DFT results

alpha-PbO2-type GeO2 (Pbcn), Cu substituting for Ge, 1 in 8 | hybrid DFT (HSE06) | calculated widest band gap in the vicinity of the Fermi level 2.160 eV | calculated E_LUMO − E_HOMO 0.829 eV | net spin magnetisation per cell 1 μB | maximum site-projected spin moment 0.579 μB; vs observed: undoped GeO2 (rutile, P42/mnm): band gap = 4.68 eV (10 K, optical absorption)
AgBGeO4 (I-4, tetragonal), neutral B vacancy, 28-atom host supercell | RS-DDH (remark: doubtful: the moment doesn't fit the electron count, so bands are partly filled on this k-mesh) | calculated widest band gap in the vicinity of the Fermi level 1.849 eV | calculated E_LUMO − E_HOMO 0.000 eV | net spin magnetisation per cell 1.25 μB | maximum site-projected spin moment 0.160 μB
Cu3PS4 (Pmn21) | hybrid DFT (HSE06) | calculated widest band gap in the vicinity of the Fermi level 2.329 eV | calculated E_LUMO − E_HOMO 2.329 eV
ZrSnSe4 (P21/m, monoclinic), Ga replacing Sn, site fraction 1/6 | SOGGA | calculated widest band gap in the vicinity of the Fermi level 0.345 eV | calculated E_LUMO − E_HOMO 0.000 eV